CuGaS2 (space group Ima2, #46); DFT (PBEsol); formation energy: -0.57 eV per atom
Sr2SnO4 (space group P2_1/c, #14), +1.6% uniaxial deformation along [010], cell otherwise fixed; HSE06 hybrid DFT; computed direct band gap: 4.008 eV; vs lab value: unstrained Sr2SnO4 (Cmce): optical gap = 4.6 eV (roughly, at an unstated temperature, by optical absorption)
LuScCu2O2Se2 (space group P4mm), -3% uniaxial strain along [110]; r2SCAN meta-GGA; hole eff. mass (directional harmonic avg.): 0.593 m₀; median optical transition energy E_med: 5.585 eV; strain energy Es: 6.786 meV/atom; uniaxial stress (+ tensile, − compressive): -4.720 GPa
Ba2MnGa2O6 (space group R-3m, #166); DFT-LDA; net magnetic moment μ: 0.27 Bohr magnetons per atom
CrMnF6 (space group R-3, #148); r2SCAN meta-GGA; cell volume per atom: 11.9 A^3/atom
AlGaP2Te4Se4 (space group P1), +1% uniaxial strain along [100]; GLLB-SC; hole eff. mass (directional harmonic avg.): 0.788 m₀
Sc4TiCd5 (space group P4/mmm, #123), (110)-plane biaxial strain: -1%; PET-OMat-S (machine-learned potential); strain energy Es: 2.084 meV/atom; mean in-plane stress σ∥ (positive = tensile): -1.571 GPa
CaFeOTe (space group P2_1/m, #11), (001)-plane biaxial strain: -2%; r2SCAN meta-GGA; computed electronic band gap: 1.35 eV